DFT results

crystal & space group & functional & average volume per atom [A^3/atom] & lab value \\
\hline
GeSeTe3Zr & Cmc21 & r²SCAN+rVV10 & 29.2 & - \\
KAu(IO3)4 & P1 & r2SCAN meta-GGA & 16.6 & - \\
dipotassium diselenide (KSe) & P63/m & r2SCAN meta-GGA & 33.8 & - \\
Cu2MnP2 & P-4m2 & r2SCAN meta-GGA & 15.9 & - \\
H12LiPd3Sr4 & P4/mmm & r2SCAN meta-GGA & 11.2 & - \\
cubic Tl2SiF6 & Fm-3m & HSE06 hybrid DFT & 17.9 & - \\
Zr3N2I4 & P3m1 & r²SCAN+rVV10 & 24.2 & - \\
SrGaAl & P63/mmc & r2SCAN meta-GGA & 26.7 & - \\
CaLaPt2Sb2 & P-3m1 & r2SCAN meta-GGA & 25.0 & - \\
uranyl metaborate (UB2O6) & C2/c & GGA-PBEsol & 13.1 & volume 12.85 Å³/atom (diffraction) \\
wolframite-type zinc molybdate & - & r²SCAN+rVV10 & 10.8 & ZnMoO4 (P-1): volume 14.27 Å³/atom (diffraction) \\
RaPd2Hg2 & I4/mmm & r2SCAN meta-GGA & 25.3 & - \\
NaSrAu4 & F-43m & r2SCAN meta-GGA & 21.4 & - \\
BrH4Li3N2 & Immm & HSE06+D3 & 10.5 & - \\
CoCu2Li2O5 & C2/m & GGA-PBEsol & 8.7 & - \\
MgHg2ZnS4 & I-4 & r2SCAN meta-GGA & 23.4 & - \\